Simulation summary

## hexagonal BaAu2Sn (space group P63/mmc)
r²SCAN+SOC results
D(E) averaged from about 0.4 eV below to about 0.4 eV above E_F: 0.454 states/eV per atom

## hexagonal Ti5P3 (space group P63/mcm)
GGA-PBEsol results
D(E) averaged from about 0.4 eV below to about 0.4 eV above E_F: 0.847 states/eV per atom

## orthorhombic LaPdZn2Si (space group Imm2)
rev-vdW-DF2 results
D(E) averaged from about 0.4 eV below to about 0.4 eV above E_F: 0.504 states/eV per atom

## rhombohedral Ta4W3 (space group R-3m)
TM results
D(E) averaged from about 0.4 eV below to about 0.4 eV above E_F: 0.817 states/eV per atom

## cubic TiCu3S4 (space group P-43m)
SOGGA results
D(E) averaged from about 0.4 eV below to about 0.4 eV above E_F: 0.688 states/eV per atom

## Hf6ZrC3N4 (space group C2/m)
DFT-LDA results
D(E) averaged from about 0.4 eV below to about 0.4 eV above E_F: 0.206 states/eV per atom

## hexagonal Y3InO (space group P63/mmc), Se(O) center, 1 in 6
DFT-LDA results
D(E) averaged from about 0.4 eV below to about 0.4 eV above E_F: 0.852 states/eV per atom

## L12 MnPt3
HSE06 hybrid DFT results
D(E) averaged from about 0.4 eV below to about 0.4 eV above E_F: 0.507 states/eV per atom
spin polarization near the Fermi level: 7.09 %
maximum spin magnetic moment on a single atom: 4.339 μ_B
experiment: ordered moment = 3.6 μB (for Mn, 77 K, neutron diffraction with magnetization)

## monoclinic Ba3Pt7Sn2 (space group C2/m), neutral V(Ba) center (20-fold site), 36-atom cell
HISS results
D(E) averaged from about 0.4 eV below to about 0.4 eV above E_F: 0.298 states/eV per atom

## Ta3Cr2Mn (space group Cmmm)
revTPSS results
D(E) averaged from about 0.4 eV below to about 0.4 eV above E_F: 0.833 states/eV per atom

## tetragonal Ni7GaP2 (space group I4/mmm), neutral V(Ni) center (10-fold site), 50-atom cell
HSEsol results
D(E) averaged from about 0.4 eV below to about 0.4 eV above E_F: 0.301 states/eV per atom

## tetragonal AgCr4MnSe8 (space group I-4m2), Sb(Se) center (next to 3 Cr and 1 Mn), 1 in 16
WC results
D(E) averaged from about 0.4 eV below to about 0.4 eV above E_F: 0.290 states/eV per atom
spin polarization near the Fermi level: 69.12 %
total magnetic moment per cell: 31.01 μ_B
maximum spin magnetic moment on a single atom: 4.391 μ_B

## tetragonal Sc5Ag4In (space group P4/mmm), neutral V(Sc) center (site 3 of 3), 40-atom cell
r²SCAN+D3(BJ) results
D(E) averaged from about 0.4 eV below to about 0.4 eV above E_F: 0.818 states/eV per atom

## cubic MgCu6O8 (space group Fm-3m), neutral V(O) center, 30-atom cell
GGA-PBEsol results
D(E) averaged from about 0.4 eV below to about 0.4 eV above E_F: 0.481 states/eV per atom

## ZrTi2N3 (space group P-3m1), C substituting for N (site 4 of 4), 1 in 24
HSE06 hybrid DFT results
D(E) averaged from about 0.4 eV below to about 0.4 eV above E_F: 0.299 states/eV per atom

## monoclinic Pt3Ag (space group C2/m), neutral Ag(Pt) center (next to 3 Ag and 9 Pt), 36-atom cell
HSE06 hybrid DFT results
D(E) averaged from about 0.4 eV below to about 0.4 eV above E_F: 0.692 states/eV per atom